Calculated properties

Crystal & Space group & System & Method & Result & experiment \\
\hline
hcp Al & P63/mmc & at 4.5 GPa & DFT-PBEsol & volume 15.6 Å³/atom & Al (Fm-3m) at ambient pressure: volume 16.41 Å³/atom (diffraction) \\
CaMnPb & P4/nmm, tetragonal & keeping the CaMnSn lattice & LAK & density of states within about 0.2 eV of the Fermi level 0.579 states/eV per atom; spin polarisation near the Fermi level -45.66 %; largest spin moment on one atom 4.065 μB & - \\
Li2PNbS6 & R3 & -1% uniaxial strain along [1-100] & PET-MAD-S 1.6+D3(BJ) (machine-learned potential) & volume 20.7 Å³/atom & - \\
arsenic trisulfide & - & nanosheet & DFT-PBEsol & electron affinity 3.82 eV & - \\